- LT-TiPtGe, Mg_Ge, 1 in 8: optB86b-vdW (remark: doubtful: the moment doesn't fit the electron count, so bands are partly filled on this k-mesh) computed widest gap near the Fermi level 0.452 eV, computed gap between filled and empty levels 0.000 eV
- MgNiO2 (magnesium nickel oxide) (#47), Cl_O (next to 4 Mg and 2 Ni), 1 in 24: mBEEF computed widest gap near the Fermi level 2.236 eV, computed gap between filled and empty levels 0.000 eV
- GeSe2 (I-42d): r²SCAN+rVV10 computed widest gap near the Fermi level 1.805 eV, computed gap between filled and empty levels 1.805 eV [measured: GeSe2 (amorphous): optical gap 2.2 eV (optical absorption)]
- W2Se3Te (P-6m2), neutral Te-on-Se antisite (site 1 of 3), 36-atom cell: evGW0@PBEsol computed widest gap near the Fermi level 1.132 eV, computed gap between filled and empty levels 1.132 eV
- CuSiO3 (#51): PBEsol (remark: not the ground state; doubtful: the pseudopotential, basis or grid may have caused an error) computed widest gap near the Fermi level 1.561 eV, computed gap between filled and empty levels 1.561 eV [measured: CuSiO3 (dehydrated dioptase, R-3): band gap 3.52 eV (powder, 300 K, UV-VIS reflectance)]
- zinc-blende GaN (#216), Au_Ga, 1 in 16: HSE06 computed widest gap near the Fermi level 1.299 eV, computed gap between filled and empty levels 0.000 eV, net spin moment of the cell 2 μB, largest spin moment on one atom 0.500 μB [measured: undoped GaN (zincblende, F-43m): band gap 3.3 eV (0 K, direct)]
- Rb2SnAs2 (rubidium tin arsenide) (#72), Ga_Sn, 10% Ga: HSE06 (remark: doubtful: the cells may be in different spin or electronic states, so their differences needn't come from the stated change) computed widest gap near the Fermi level 1.036 eV
- LaCuW2O8 (lanthanum copper tungsten oxide) (#2): PBEsol computed widest gap near the Fermi level 1.337 eV, computed gap between filled and empty levels 1.337 eV
- hexagonal KICl$_2$ (P6$_3$/mmc, hexagonal), rubidium substituting for potassium, substitution level 1/8: HSE06 computed widest gap near the Fermi level 3.225 eV, computed gap between filled and empty levels 3.225 eV
- InGaAl2P4 (I-4), Ge substituting for Al (site 2 of 2), 1 in 10: optB88-vdW computed widest gap near the Fermi level 1.418 eV, computed gap between filled and empty levels 0.000 eV
- 4H-PbI2, Bi_Pb, 12.5% Bi: HSE06 (remark: doubtful: the run may have ended in a false, metastable or unconverged electronic or spin state) computed widest gap near the Fermi level 2.232 eV, computed gap between filled and empty levels 0.000 eV, net spin moment of the cell 0.500 μB, largest spin moment on one atom 0.242 μB [measured: PbI2 (P63mc): band gap 2.54 eV (nanostructure, 6 nm, 4 K, band-edge exciton photoluminescence peak wavelength)]
- MgPb4S5 (magnesium lead sulfide) (#12), Al_Pb (site 1 of 2), 1 in 12: r²SCAN+rVV10 computed widest gap near the Fermi level 0.809 eV, computed gap between filled and empty levels 0.000 eV